First-principles data

Formula & Symmetry & System & Theory & Remark & net magnetization [μB per atom] & expt. \\
\hline
Mn-Co-Pb compound MnCoPb & P6$_3$/mmc & (11$\bar{2}$0) surface, film 6.7 angstroms in thickness & GGA-PBE & - & 1.65 & - \\
TlErSeTe(11$\bar{2}$0) & R3m & film 4.3 angstroms in thickness & r²SCAN & - & 0.75 & - \\
Mn2PdNi & P4/mmm & - & GGA-PBEsol & - & 2.16 & - \\
GeCrTe$_3$ & R$\bar{3}$ & - & PBE+rVV10L+U & - & 0.60 & net moment = 0.6 μB/atom (roughly, at 2 K, by SQUID magnetometry, on a single crystal) \\
Ni-Ga compound Ni$_3$Ga & Pm$\bar{3}$m & (111) surface, film 4.1 angstroms in thickness & GGA-PBEsol & - & 0.28 & - \\
L10 CuNi(110) & - & film 3.5 angstroms in thickness & WC & - & 0.28 & - \\
Ti-Au compound TiAu & - & (110)-oriented film, around 7 angstroms thick, outermost gold swapped out for platinum & GGA-PBE & - & 0.24 & - \\
titanium niobium oxide TiNbO$_4$ & I$\bar{4}$m2 & (100) surface, film 3.9 angstroms in thickness & r²SCAN & doubtful & 0.00 & - \\
Co-Fe compound CoFe & P2$_1$/m & - & AM05 & - & 2.15 & CoFe (Pm-3m): saturation moment per atom = 2.5 μB (0 K) \\
Co-Pt-Al compound CoPtAl$_2$ & P4/mmm & (110) surface, film 4.2 angstroms in thickness & r²SCAN & - & 0.33 & - \\
potassium manganese sulfide KMnS$_2$ & C2/c & - & DFT-LDA & - & 0.49 & - \\
Eu-Ag-Au compound EuAg$_2$Au$_3$ & P6/mmm & - & GGA-PBE & - & 1.17 & - \\
Fe-Co-Rh compound Fe$_2$CoRh & Fm$\bar{3}$m & - & GGA-PBE & - & 2.14 & - \\
cobalt aluminide (CoAl) & R$\bar{3}$m & (10$\bar{1}$0) surface, film 3.9 angstroms in thickness & GGA-PBEsol & - & 0.45 & - \\
Co$_3$Ti$_3$Si$_2$Ge & P$\bar{6}$ & - & GGA-PBEsol & - & 0.00 & - \\
PtVSSe$_3$ & Pm & - & DFT-LDA & - & 0.15 & - \\